DFT results

Formula & Space group & System & Functional & Result & observed \\
\hline
Ni$_2$OsRe$_2$W & P2$_1$/m & - & r2SCAN meta-GGA & incompressibility 335 GPa & - \\
NiO (nickelous oxide) & Fm$\bar{3}$m & - & GGA-PBE & largest atomic magnetic moment 1.37 μ_B; saturation magnetization 0.00 T; FM stabilisation energy against the most favourable competing order -263 meV per magnetic atom & ordered moment = 1.9 μB (rhombohedrally distorted rocksalt, antiferromagnetic, for Ni, 7.7 K, neutron powder diffraction) \\
RhSn$_2$ & Cmce & - & r2SCAN meta-GGA & enthalpy of formation -0.4 eV per atom & - \\
CaNi$_4$Sn & Cmmm & - & r2SCAN+rVV10 & computed band gap E$_g$ 0.0 eV & - \\
ordered K$_{1.5}$Na$_{0.5}$FeO$_4$ & P$\bar{3}$m1 & - & r2SCAN+U & largest atomic magnetic moment 1.41 μ_B; saturation magnetization 0.00 T; FM stabilisation energy against the most favourable competing order -1 meV per magnetic atom & - \\
Pb$_3$Pd$_2$Y$_{12}$ & I4/mmm & - & r2SCAN meta-GGA & computed band gap E$_g$ 0.0 eV & - \\
rutile nickelous fluoride & - & start: HSE06 & spin-polarised G0W0 from HSE06 (with PBE+U's spin-orbit coupling added) & HSE06+G0W0 band gap with spin-orbit coupling 8.06 eV; exchange splitting of the conduction band minimum from G0W0 on top of HSE06 including spin-orbit coupling 0.00 eV; energy of the lowest unoccupied d state above the CBM (G0W0 on HSE06, with SOC) 0.58 eV & - \\
SrSiO3 & Cm & - & GGA-PBE & magnetization M 0.0 μ_B/atom & - \\